First-principles data

Bi2Sb4Te9 [Cm] was studied in MACE-MPA-0+D3(BJ) (machine-learned potential) (remark: without LO-TO splitting), where its highest-frequency Γ mode without LO–TO splitting equals 171 cm⁻¹.

Within DFT-PBE, a (010)-oriented surface of GeO4Ti [Cmmm] (9.8 Å film) is found to have an E_vac − E_CBM of 6.7 eV.

A (11-20)-oriented surface of AgGaSeTe [P3m1] (9.6 Å film) was studied in DFT-PBEsol, where its mean nearest-neighbour distance equals 2.520 Å, its film thickness t from the outermost nuclear positions equals 9.988 Å and its minimum distance between any two atoms equals 2.389 Å.

Within DFT-PBEsol, the (100) surface of PdSe2 [Pa-3] (6.2 Å film) is found to have a workfunction of 5.0 eV. Experimentally, PdSe2 (puckered pentagonal layered, Pbca) has a work function of 4.88 eV (film, 20 layers, Kelvin probe force microscopy).

The neutral point defect Hf_Ti in ordered Hf0.5Ti0.5O2 [P-421m] (24-atom cell) was studied in DFT-PBEsol, where its average outward movement of the atoms coordinating the defect site equals 0.083 Å and its maximum displacement of a host atom from its unrelaxed position equals 0.118 Å.

Within DFT-PBE, the neutral point defect Vac_Pb in GePb [F-43m] (32-atom cell) is found to have an average outward movement of the atoms coordinating the defect site of -0.930 Å and a maximum displacement of a host atom from its unrelaxed position of 3.145 Å.

Within DFT-PBE, a (110)-oriented surface of Br2Cs2I4Sn [Imm2] (20.6 Å film) is found to have an E_vac − E_CBM of 5.1 eV.

Within DFT (r2SCAN), wurtzite BN is found to have an a-axis lattice constant of 2.544 Å, a length of lattice vector c of 4.208 Å, a ρ of 3.495 g cm⁻³, a mean nearest-neighbour distance of 1.561 Å and a minimum distance between any two atoms of 1.561 Å. Experimentally, BN (P63mc) has a = 2.55, c = 4.215 Å (wurtzite (B4), X-ray powder diffraction) and a density of 3.49 g/cm³ (wurtzite, 296 K).

Within EAM (force field), a (111)-oriented surface of Ni [Fm-3m] (12.2 Å film) is found to have a surface energy γ of 1.8 J/m². Measurements on Ni (Fm-3m) find a mean surface energy of 2.28 J/m² (solid-vapor surface).

Within DFT-PBEsol, AlBAs2 [R3m] is found to have a volume per atom of 18 Å3/atom.

Within PBE+D3(BJ), a sheet of WMoS3Se [Cm] (2 layers) is found to have a cleaving energy of 0.6 J/m².

Within PBE+D3(BJ), ordered HfNCl0.5Br0.5 [R3m] is found to have an enthalpy of formation of -1.9 eV atom⁻¹.